Simulation summary

HISS+SOC gives the (100) surface of In2AlPSb2 in I-4m2 (6.6 Å film) a conduction band minimum below the vacuum level of 4.5 eV.
DFT (PBEsol) gives the (010) surface of Mn2TiSe4 in Cm (8.7 Å film) a surface energy σ of 0.7 J/m^2.
DFT-LDA gives GaSn7Si6Ge10 in #1 (middle pair) (remark: doubtful) a D(E) averaged from about 0.4 eV below to about 0.4 eV above EF of 0.124 states/eV per atom.
HISS gives a slab cut parallel to the (11-20) plane of TiV2C2 (about 7 Å thick (on the ordered crystal's own axes)) a WF of 3.4 eV.
DFT (PBEsol) predicts that Mg6SSe5(010) surface in #12 (17.2 Å film) has a surface energy σ of 0.8 J/m^2.
DFT (PBEsol) gives β-Y2NCl3 a cell volume per atom of 22 Å3/atom. Experimentally, Y2NCl3 (C2/m) has a volume of 21.86 Å³/atom (diffraction).
HSEsol+SOC gives the (101) surface of PdTl2 in I4/mcm (10.9 Å film) (remark: doubtful) a D(E) averaged from about 0.2 eV below to about 0.2 eV above EF of 0.392 states/eV per atom.
r2SCAN+D3(BJ) gives InRhBr6 in #5 (remark: doubtful) a hole effective mass (harmonic mean over directions) of 1.902 m_0.
MACE-MPA-0 (machine-learned potential) gives a neutral Ge-site vacancy in Li2CdGe in #225 (32-atom cell, from the pure elements) a formation energy of 0.9 eV.
DFT (PBEsol) gives a slab cut parallel to the (010) plane of MgTiAu4 (about 9 Å thick ({001} on the underlying tetragonal axes)) a D(E) averaged from about 0.2 eV below to about 0.2 eV above EF of 0.835 states/eV per atom.
HSE06 hybrid DFT predicts that the (11-20) surface of Sr3SSe2 in P-3m1 (6.5 Å film) has a theoretical band gap of 2.0 eV.
MACE-MPA-0 (machine-learned potential) predicts that a neutral Ag-site vacancy in AgS2 in #205 (24-atom cell, S-rich) has a formation energy of 0.7 eV.
rVV10 predicts that a neutral Pd-site vacancy (site 3 of 5) in WPd12In3 in #123 (32-atom cell) has a D(E) averaged from about 0.4 eV below to about 0.4 eV above EF of 0.529 states/eV per atom.
r2SCAN+D3(BJ)-ATM+SOC predicts that Sc4Ir2Rh(0001) surface in #166 (7.3 Å film) has a surface energy σ of 1.4 J/m^2.
DFT (PBEsol) gives Co substituting for Ni in Ta5Ni4P4 in P-1 (1 in 8) a substitution energy of 0.1 eV.
optB88-vdW gives Si substituting for Ge in Ni5SnGe in #123 (1 in 4) (remark: doubtful: the average over energy may be far from the value at the Fermi level itself, and can even change the other way) a D(E) averaged from about 0.4 eV below to about 0.4 eV above EF of 0.457 states/eV per atom.
PBEsol+DMFT predicts that Li substituting for Ni (site 3 of 3) in FeNi6 in #139 (16.7% Li) has a max. long-lived d moment (PM state) of 2.145 μ_B and a maximum instantaneous local moment of a d shell of 2.563 μ_B.
HSE03 gives ScCoTiSi2 in #12 a theoretical band gap of 0.0 eV.
r2SCAN meta-GGA predicts that a neutral Si-site vacancy (next to 3 C) in Si5C2Sn3 in #8 (30-atom cell) has an average outward displacement of the defect's nearest neighbors of 0.435 Å and a maximum host-atom displacement Δr_max of 0.791 Å.
HSE06 hybrid DFT gives the (110) surface of LaYInGa in F-43m (10.5 Å film) a D(E) averaged from about 0.2 eV below to about 0.2 eV above EF of 0.518 states/eV per atom.
DFT (PBEsol) predicts that Ag2SiTe3(010) surface in #9 (19.9 Å film) has a conduction band minimum below the vacuum level of 4.7 eV.
DFT-LDA predicts that TiCrMnAl(110) surface in #216 (8.4 Å film) has a WF of 4.6 eV.
DFT-LDA gives a neutral Pb-on-Te antisite (next to 6 Pb) in MgPb3Se2Te2 in #160 (32-atom cell, from the pure elements) (remark: doubtful: it includes the strain energy of another functional's geometry) a formation energy of 2.4 eV.
DFT (PBEsol) gives Sr substituting for La in LaZnAl2Si in #107 (1 in 9) a D(E) averaged from about 0.4 eV below to about 0.4 eV above EF of 0.439 states/eV per atom.
r2SCAN meta-GGA predicts that a neutral Si vacancy (next to 6 Ru and 3 Zr) in ZrRuSi in Cc (36-atom cell) (remark: doubtful: the average over energy may be far from the value at the Fermi level itself, and can even change the other way) has a D(E) averaged from about 0.4 eV below to about 0.4 eV above EF of 0.395 states/eV per atom.
r2SCAN meta-GGA gives a slab cut parallel to the (100) plane of CaFeC (about 12 Å thick (on the ordered crystal's own axes), with Y for the outermost Ca) a WF of 3.7 eV.
r2SCAN+D3(BJ) gives Te2BiAsCl2 in Cm a theoretical band gap of 1.1 eV.
DFT-LDA gives a free-standing 2D crystal of RhTeCl in #12 (1 layer) a conduction band minimum below the vacuum level of 4.6 eV.
r2SCAN+SOC gives Pb3S2Se(001) surface in #71 (12.7 Å film) (remark: doubtful: it includes the strain energy of another functional's geometry) a surface energy σ of 0.3 J/m^2.
HSE06 hybrid DFT predicts that the (110) surface of WMo2Cr in P4mm (6.5 Å film) (remark: doubtful: it includes the strain energy of another functional's geometry) has a surface energy σ of 3.5 J/m^2.
BEEF-vdW gives the (100) surface of Nb8Ni in I4/mmm (9.6 Å film) a D(E) averaged from about 0.2 eV below to about 0.2 eV above EF of 1.244 states/eV per atom.
DFT (PBEsol) predicts that a neutral Sc-site vacancy (14-fold site) in YSc4Ir5 in #123 (40-atom cell) has a theoretical electronic gap between occupied and empty levels of 0.000 eV.